DFT results

MnInO3 (R3) by r²SCAN+U -> V/N 11.4 Å^3/atom
potassium magnesium arsenide KMgAs (P4/nmm) by r2SCAN -> heat of formation -0.85 eV atom⁻¹
nickel hydride Ni3H (P6322) by r2SCAN -> heat of formation 0.06 eV atom⁻¹
TlBiS2 (thallium bismuth disulfide) (R-3m) by r2SCAN -> V/N 27.3 Å^3/atom [measured: volume = 26.59 Å³/atom (295 K, diffraction)]
CsNdZnSe3 (Cmcm) by PBE -> V/N 32.9 Å^3/atom
cerium thorium oxide CeTh2O6 (P-3m1) by r²SCAN+U -> computed VBM–CBM gap 2.28 eV
zinc nickel oxide ZnNiO2 (I41/amd) by r2SCAN -> modulus of rigidity 87 GPa, Young's modulus 229 GPa
ClCsI2Sn (Cm) by r2SCAN -> computed VBM–CBM gap 0.80 eV
LiSr2AlO4 (I-4) by HSE06 -> computed direct band gap 5.73 eV, ρ 4.18 g cm⁻³
IO3 (iodine trioxide) (P-1) by r²SCAN+D4 -> ρ 5.36 g cm⁻³, energy above the convex hull of competing phases 116 meV/atom
L21 NiRh2Sn by PBE -> magnetization M 0.26 Bohr magnetons per atom [measured: saturation moment per atom = 0.15 μB (L2_1 Heusler, 4.2 K, in 66 kOe field)]
potassium magnesium silicide K6MgSi8 (Pnnm) by r2SCAN -> ρ 1.71 g cm⁻³, energy above the convex hull of competing phases 38 meV/atom, cohesive energy Ec 3.04 eV atom⁻¹
intermetallic ThAu2 (P6/mmm) by r²SCAN+rVV10 -> bulk modulus K 122 GPa
orthorhombic lanthanum titanium trioxide (Pnma) by r2SCAN -> modulus of rigidity 74 GPa, Young's modulus 194 GPa
titanium cobalt antimonide Ti6CoSb (Pm-3) by r2SCAN -> magnetization M 0.12 Bohr magnetons per atom
manganese titanium oxide Mn3Ti3O8 (P2221) by r²SCAN+U -> computed direct band gap 1.10 eV
barium rhodium iridium boride Ba2RhIr2B2 (C2/m) by r2SCAN -> heat of formation -0.36 eV atom⁻¹
BBr10K3Zr (R3m) by r2SCAN -> ρ 2.74 g cm⁻³, energy above the convex hull of competing phases 31 meV/atom, cohesive energy Ec 3.35 eV atom⁻¹
CaH6N3Rb (C2/c) by r2SCAN -> ρ 2.23 g cm⁻³, energy above the convex hull of competing phases -7 meV/atom, cohesive energy Ec 3.42 eV atom⁻¹
calcium nickel rhodium boride CaNiRh2B2 (Cmmm) by r2SCAN -> computed VBM–CBM gap 0.00 eV
cubic double perovskite barium magnesium tungstate by HSE06 -> computed VBM–CBM gap 4.42 eV
Li2HgSn (P4/nmm) by r2SCAN -> V/N 19.6 Å^3/atom
TaWC2 (P63/mmc) by r²SCAN+rVV10 -> V/N 10.9 Å^3/atom
cobalt platinum selenide CoPt2Se4 (Fd-3m), j: 0.44, double counting: fixed, kelvin: 600 by PBEsol+DMFT at 600 K with J = 0.44 eV and a fixed double counting -> relative DMFT spectral weight of the magnetic ions at the poorer gap edge (taken as 0 for no gap or a gap set by a wide band) 0.0 %